When Li4VF7 (F-43m) is calculated with r²SCAN+U (remark: the magnetic order is undecided), the magnetization M is 0.17 μ_B/atom.
When AlAsO4 (I-4) is calculated with HSE, the calculated direct band gap is 6.61 eV.
We ran r²SCAN on α-BiB3O6 (C2) and found that its V/N is 11.4 Å3/atom. In the lab, it shows a volume of 11.13 Å³/atom (diffraction).
When CsSnBrCl2 perovskite (P4/mmm) is calculated with DD-r²SCANH with spin-orbit coupling, the calculated band gap Eg is 0.83 eV. As measured, CsSnBrCl2 (alloy, Pm-3m) has a band gap of 2.42 eV (diffuse reflectance).
We ran r²SCAN on Tl2O3 (P2_1) and found that its density is 10.46 g/cc, its signed distance to the hull of all other phases (positive above) is 66 meV per atom and its cohesive energy of the solid is 3.26 eV atom⁻¹. Measurements on Tl2O3 (Ia-3) find a cohesive energy of 3.12 eV per atom (heats of formation). Measurements on Tl2O3 (amorphous) find a density of 9.65 g/cm³ (294 K).
We ran r²SCAN on K2NaCuF6 (Fm-3m) and found that its max. atomic moment is 1.22 Bohr magnetons, its μ0M is 0.00 T and its energy of the lowest non-ferromagnetic order relative to the ferromagnetic state is -3 meV per magnetic atom.
We ran r²SCAN on Li4HgAs2Se8 (P-4) and found that its net Bader charge of selenium is -0.66 e.
When Na2AuO2 (Ibam) is calculated with HSE06+D3, the calculated band gap Eg is 0.00 eV.
When ThPdSn (Pnma) is calculated with r²SCAN, the bulk modulus B0 is 105 GPa.
We ran GGA-PBE on TiF3 (Pm-3m) and found that its heat of formation is -3.34 eV atom⁻¹. Experimentally, TiF3 (R-3c) has a formation enthalpy of -343.1 kcal/mol, or -3.72 eV/atom (298 K).
When RhO(OH) (Pmn2_1) is calculated with r²SCAN, the V/N is 8.2 Å3/atom.
We ran r²SCAN with spin-orbit coupling on galena (PbS) (Fm-3m) and found that its r2SCAN+SOC band gap is 0.00 eV. Experiment gives PbS (Fm-3m) a band gap of 0.42 eV (NaCl type, 300 K, direct).